Relaxed structures from a DFT study of Be on Te's site in TeO2 (P41212)

They can include metastable forms and reference structures, such as a clean host or a free molecule. Learned potentials proposed many of the starting structures, and made any amorphous part.

A periodic cell (1 Be, 32 O and 15 Te atoms), relaxed in DD-RSH-CAM with forces of up to 0.18 eV/Å left:
48
Lattice="-9.6885 0 0 0 -9.6885 0 -4.8443 -4.8443 7.7035" pbc="T T T"
Te -4.611 -9.52 0.003
Te -4.649 -4.646 0.062
Be -8.964 -9.382 0.466
O -3.093 -1.071 0.512
O -8.198 -1.034 0.507
O -8.062 -6.015 0.587
O -3.081 -5.949 0.551
O -4.151 -8.348 1.358
O -9.008 -3.531 1.353
O -4.074 -3.481 1.377
O -8.885 -8.45 1.663
Te -7.542 -2.159 1.809
Te -7.509 -7.172 1.93
Te -2.559 -7.103 1.899
Te -2.55 -2.193 1.886
O -10.932 -10.321 2.43
O -6.116 -10.344 2.378
O -10.866 -5.608 2.431
O -5.965 -5.431 2.404
O -8.557 -11.369 3.289
O -3.637 -11.327 3.267
O -3.597 -6.563 3.312
O -8.437 -6.492 3.403
Te -9.824 -9.814 3.791
Te -5.063 -9.834 3.8
Te -9.816 -5.068 3.85
Te -4.974 -5.082 3.882
O -6.683 -8.719 4.405
O -11.418 -8.605 4.411
O -6.554 -3.804 4.418
O -11.495 -3.746 4.36
O -5.48 -11.069 5.123
O -5.54 -6.385 5.065
O -10.388 -11.022 5.176
O -10.384 -6.162 5.218
Te -11.847 -12.173 5.644
Te -6.979 -12.314 5.737
Te -7.078 -7.477 5.74
Te -11.947 -7.479 5.775
O -13.225 -9.027 6.322
O -8.457 -8.995 6.327
O -8.379 -4.081 6.335
O -4.714 -13.73 6.807
O -10.986 -12.921 7.084
O -5.78 -12.844 7.146
O -5.998 -8.025 7.131
O -10.858 -7.958 7.191
Te -14.369 -9.527 7.696

A periodic cell (1 Be, 32 O and 15 Te atoms, charge -2), relaxed in DD-RSH-CAM with forces of up to 0.43 eV/Å left:
48
Lattice="-9.6885 0 0 0 -9.6885 0 -4.8443 -4.8443 7.7035" pbc="T T T"
Te -4.713 -4.638 0.02
Be -8.43 -9.426 0.189
O -8.001 -5.986 0.538
O -3.194 -5.933 0.546
O -8.042 -1.219 0.475
O -3.137 -1.12 0.518
O -8.633 -8.506 1.371
O -4.124 -8.4 1.358
O -8.998 -3.587 1.358
O -4.157 -3.494 1.354
Te -7.473 -7.152 1.907
Te -2.595 -7.093 1.865
Te -7.512 -2.253 1.884
Te -2.607 -2.195 1.927
O -10.947 -5.511 2.418
O -11.103 -10.356 2.508
O -6.2 -10.358 2.458
O -6.063 -5.335 2.482
O -8.662 -11.427 3.23
O -3.794 -11.406 3.264
O -8.579 -6.591 3.289
O -3.679 -6.556 3.258
Te -9.901 -9.866 3.839
Te -5.075 -9.862 3.839
Te -9.874 -5.032 3.839
Te -5.021 -4.984 3.922
O -6.659 -8.63 4.418
O -11.461 -8.544 4.405
O -11.411 -3.748 4.394
O -6.538 -3.764 4.522
O -5.53 -10.981 5.224
O -10.363 -10.932 5.229
O -5.54 -6.281 5.15
O -10.408 -6.154 5.207
Te -12.04 -12.457 5.844
Te -7.133 -12.267 5.842
Te -12.001 -7.429 5.764
Te -7.088 -7.436 5.768
O -13.277 -8.99 6.31
O -8.474 -8.937 6.332
O -8.472 -4.16 6.278
O -13.097 -4.19 6.45
O -10.804 -12.805 7.199
O -6.023 -8.02 7.155
O -10.907 -7.938 7.169
O -6.189 -12.648 7.307
Te -9.523 -14.365 7.694
Te -14.363 -9.564 7.694

A periodic cell (1 Be, 32 O and 15 Te atoms, charge -1, net moment 1 μB), relaxed in DD-RSH-CAM with forces of up to 0.39 eV/Å left:
48
Lattice="-9.6885 0 0 0 -9.6885 0 -4.8443 -4.8443 7.7035" pbc="T T T"
Te -4.685 -9.522 0.001
Be -8.331 -9.404 0.173
O -3.189 -5.939 0.528
O -8.023 -1.196 0.474
O -3.177 -1.143 0.525
O -7.943 -5.927 0.562
O -9.036 -3.545 1.347
O -8.467 -8.479 1.4
O -4.127 -8.399 1.366
O -4.196 -3.539 1.363
Te -2.596 -7.093 1.85
Te -7.515 -2.239 1.887
Te -2.631 -2.208 1.934
Te -7.459 -7.004 1.962
O -6.187 -10.38 2.443
O -10.98 -5.49 2.442
O -11.122 -10.38 2.506
O -6.097 -5.573 2.505
O -8.656 -11.417 3.24
O -3.81 -11.438 3.286
O -8.563 -6.561 3.335
O -3.694 -6.581 3.26
Te -9.923 -9.876 3.833
Te -5.062 -9.886 3.826
Te -9.954 -4.944 3.873
Te -4.997 -5.076 3.963
O -6.654 -8.56 4.351
O -11.462 -8.543 4.4
O -11.442 -3.694 4.397
O -6.507 -3.841 4.5
O -5.565 -10.966 5.223
O -10.361 -10.934 5.24
O -5.474 -6.303 5.23
O -10.439 -6.113 5.215
Te -7.112 -12.333 5.832
Te -12.001 -7.429 5.76
Te -7.118 -7.446 5.752
Te -12.041 -12.39 5.873
O -13.296 -8.971 6.304
O -8.456 -8.935 6.295
O -8.483 -4.179 6.278
O -13.094 -4.152 6.431
O -6.049 -8.048 7.148
O -10.887 -7.949 7.147
O -10.813 -12.772 7.225
O -6.163 -12.695 7.297
Te -14.417 -9.499 7.674
Te -9.555 -9.485 7.681

A periodic cell (1 Be, 32 O and 15 Te atoms, charge +4), relaxed in DD-RSH-CAM with forces of up to 0.13 eV/Å left:
48
Lattice="-9.6885 0 0 0 -9.6885 0 -4.8443 -4.8443 7.7035" pbc="T T T"
O -9.282 -0.744 0.345
O -2.921 -5.853 0.472
O -3.573 -1.313 0.505
Te -4.624 -9.441 0.616
Be -9.903 -9.081 0.703
O -7.758 -5.81 0.711
O -8.97 -3.358 1.272
O -4.083 -3.663 1.387
Te -8.125 -1.664 1.399
O -4.276 -8 1.69
Te -2.632 -2.418 1.732
Te -7.128 -6.872 2.043
Te -2.429 -6.797 1.968
O -1.964 -10.195 2.216
O -9.579 -8.632 2.218
O -5.425 -10.278 2.258
O -10.574 -5.557 2.355
O -5.842 -5.475 2.564
O -8.974 -11.054 3.074
Te -10.365 -9.78 3.428
O -3.37 -5.926 3.371
O -8.205 -6.493 3.469
O -3.449 -2.182 3.464
Te -9.603 -5.004 3.863
Te -4.936 -9.761 4.012
O -11.142 -3.733 4.108
Te -4.961 -5.27 4.196
O -6.618 -8.842 4.28
O -11.238 -8.312 4.252
O -10.846 -10.804 4.874
O -6.466 -4.29 4.85
Te -12.261 -12.392 5.093
O -5.353 -11.14 5.145
O -5.251 -6.787 5.093
O -10.169 -6.142 5.199
O -3.902 -4.182 5.214
Te -7.108 -7.698 5.719
Te -11.664 -7.297 5.8
Te -6.925 -12.599 6.106
O -8.454 -9.104 6.139
O -13.077 -8.884 6.307
O -8.424 -13.635 6.863
O -6.064 -8.303 7.109
O -10.629 -7.971 7.15
O -11.066 -14.28 7.541
O -5.78 -12.931 7.49
Te -9.463 -9.556 7.633
Te -14.182 -9.511 7.626

A periodic cell (1 Be, 32 O and 15 Te atoms, charge +3, net moment 1 μB), relaxed in DD-RSH-CAM with forces of up to 0.31 eV/Å left:
48
Lattice="-9.6885 0 0 0 -9.6885 0 -4.8443 -4.8443 7.7035" pbc="T T T"
Te -9.487 -4.723 0.025
O -3.165 -5.892 0.436
O -2.945 -1.026 0.417
Be -8.589 -9.46 0.685
O -8.159 -1.216 0.688
O -8.107 -6.188 0.862
O -4.129 -8.356 1.227
O -4.023 -3.397 1.318
O -9.012 -3.586 1.416
Te -2.622 -7.056 1.764
Te -7.367 -2.397 1.841
Te -2.467 -2.138 1.792
O -8.354 -8.616 1.935
O -6.026 -10.501 2.194
Te -7.654 -7.015 2.431
O -11.162 -5.44 2.427
O -10.806 -10.341 2.473
O -6.124 -5.901 2.486
O -3.556 -11.207 3.21
O -3.701 -6.724 3.241
O -8.125 -11.692 3.597
Te -4.945 -9.941 3.555
O -8.837 -6.396 3.635
Te -4.916 -5.226 3.818
Te -10.216 -4.841 3.891
Te -9.981 -9.727 3.973
O -6.856 -8.023 3.953
O -6.5 -3.962 4.26
O -11.427 -8.556 4.42
O -11.822 -3.638 4.427
O -5.631 -11.03 4.896
O -10.77 -5.974 5.246
Te -7.175 -12.276 5.255
O -10.482 -11.031 5.264
O -5.352 -6.267 5.254
Te -11.978 -12.119 5.818
Te -12.042 -7.436 5.837
Te -7.047 -7.267 5.759
O -8.526 -4.076 6.081
O -8.428 -8.844 6.178
O -13.046 -9.194 6.464
O -5.925 -8.184 6.9
O -14.052 -13.709 7.02
O -11.047 -13.008 7.124
O -5.5 -13.131 7.153
O -10.822 -7.787 7.163
Te -9.484 -14.342 7.549
Te -9.425 -9.361 7.656

A periodic cell (32 O and 16 Te atoms), relaxed in DD-RSH-CAM with forces of up to 0.22 eV/Å left:
48
Lattice="-9.6885 0 0 0 -9.6885 0 -4.8443 -4.8443 7.7035" pbc="T T T"
O -7.967 -5.946 0.529
O -3.12 -5.941 0.534
O -7.968 -1.105 0.535
O -3.107 -1.093 0.524
O -8.974 -8.363 1.361
O -4.132 -8.366 1.36
O -8.972 -3.522 1.361
O -4.14 -3.511 1.354
Te -7.445 -7.067 1.906
Te -2.595 -7.061 1.909
Te -7.442 -2.224 1.914
Te -2.601 -2.218 1.903
O -10.961 -10.37 2.443
O -10.972 -5.512 2.447
O -6.139 -10.36 2.458
O -6.134 -5.518 2.459
O -8.55 -11.403 3.303
O -3.713 -11.392 3.287
O -8.559 -6.56 3.292
O -3.705 -6.55 3.296
Te -9.854 -9.866 3.835
Te -5.02 -9.854 3.838
Te -9.856 -5.016 3.835
Te -5.018 -5.005 3.837
O -11.423 -8.552 4.362
O -6.567 -8.54 4.379
O -11.407 -3.702 4.38
O -6.569 -3.695 4.376
O -10.373 -10.967 5.223
O -5.526 -10.966 5.22
O -10.375 -6.135 5.206
O -5.528 -6.121 5.218
Te -11.925 -7.444 5.75
Te -11.933 -12.288 5.763
Te -7.085 -12.275 5.757
Te -7.085 -7.43 5.763
O -13.236 -8.969 6.296
O -8.384 -8.965 6.301
O -13.232 -4.125 6.301
O -8.393 -4.117 6.298
O -10.82 -12.805 7.149
O -5.969 -12.802 7.14
O -10.815 -7.963 7.133
O -5.967 -7.948 7.144
Te -14.338 -14.331 7.691
Te -9.496 -14.331 7.69
Te -14.343 -9.483 7.686
Te -9.5 -9.481 7.684

A periodic cell (1 Be, 32 O and 15 Te atoms, charge +2, net moment 2 μB), relaxed in HSE06 with forces of up to 0.17 eV/Å left:
48
Lattice="-9.6885 0 0 0 -9.6885 0 -4.8443 -4.8443 7.7035" pbc="T T T"
Te -4.662 -4.632 0.093
O -8.084 -6.09 0.47
O -3.073 -5.783 0.503
O -3.017 -0.927 0.456
O -8.167 -1.111 0.809
O -4.215 -8.193 1.224
Be -9.221 -9.85 1.409
O -8.875 -3.613 1.405
O -4.117 -3.355 1.393
O -8.972 -8.39 1.802
Te -2.574 -7.056 1.8
Te -7.265 -2.374 1.794
Te -2.553 -2.18 1.752
Te -7.499 -7.197 1.879
O -5.978 -10.374 2.274
O -10.822 -5.617 2.337
O -5.841 -5.421 2.269
O -10.402 -10.32 2.396
O -3.398 -11.156 3.261
O -3.533 -6.568 3.305
O -8.311 -6.401 3.396
O -8.15 -11.59 3.56
Te -5.001 -9.787 3.74
Te -9.805 -5.058 3.808
Te -4.914 -5.046 3.8
Te -9.829 -9.57 4.033
O -11.544 -3.757 4.31
O -6.672 -8.706 4.393
O -11.46 -8.592 4.374
O -6.588 -3.891 4.367
O -5.527 -11.136 4.966
O -5.425 -6.339 5.064
Te -7.291 -12.11 5.216
O -10.37 -10.995 5.213
O -10.39 -6.221 5.165
Te -11.901 -12.148 5.572
Te -7.027 -7.382 5.699
Te -12.036 -7.36 5.771
O -8.584 -3.975 6.104
O -13.274 -8.995 6.233
O -8.593 -8.873 6.29
O -11.118 -12.931 7.074
O -5.12 -14.237 7.24
O -5.947 -13.383 7.245
O -6.024 -7.946 7.18
O -11.053 -7.792 7.292
Te -9.548 -14.265 7.585
Te -14.354 -9.521 7.688

A periodic cell (1 Be, 32 O and 15 Te atoms, charge +2, net moment 2 μB), relaxed in DD-RSH-CAM with forces of up to 0.18 eV/Å left:
48
Lattice="-9.6885 0 0 0 -9.6885 0 -4.8443 -4.8443 7.7035" pbc="T T T"
Te -4.663 -4.596 0.083
O -8.115 -6.091 0.506
O -3.074 -0.904 0.472
O -3.114 -5.727 0.563
O -8.184 -1.117 0.883
O -4.191 -8.168 1.18
Be -9.223 -9.829 1.429
O -8.843 -3.611 1.397
O -4.137 -3.319 1.364
Te -2.619 -2.159 1.739
O -8.951 -8.391 1.82
Te -2.596 -7.029 1.785
Te -7.275 -2.366 1.83
Te -7.519 -7.179 1.891
O -6.01 -10.381 2.297
O -5.847 -5.418 2.288
O -10.403 -10.278 2.407
O -10.847 -5.62 2.358
O -3.445 -11.157 3.239
O -3.555 -6.578 3.28
O -8.346 -6.4 3.382
O -8.121 -11.66 3.577
Te -5.037 -9.806 3.74
Te -9.822 -5.071 3.797
Te -4.914 -5.084 3.804
Te -9.858 -9.538 4.021
O -11.511 -3.74 4.326
O -6.667 -8.731 4.411
O -11.464 -8.581 4.377
O -6.535 -3.921 4.41
O -5.55 -11.149 4.938
O -5.45 -6.383 5.02
O -10.425 -6.224 5.127
Te -7.264 -12.153 5.214
O -10.392 -10.965 5.16
Te -11.868 -12.131 5.556
Te -7.009 -7.414 5.698
Te -12.015 -7.365 5.767
O -8.58 -3.993 6.096
O -13.219 -8.987 6.28
O -8.551 -8.878 6.322
O -11.052 -12.861 7.043
O -5.979 -7.954 7.141
O -5.924 -13.491 7.224
O -10.999 -7.788 7.235
O -5.089 -4.619 7.274
Te -9.548 -14.226 7.568
Te -14.321 -9.498 7.691
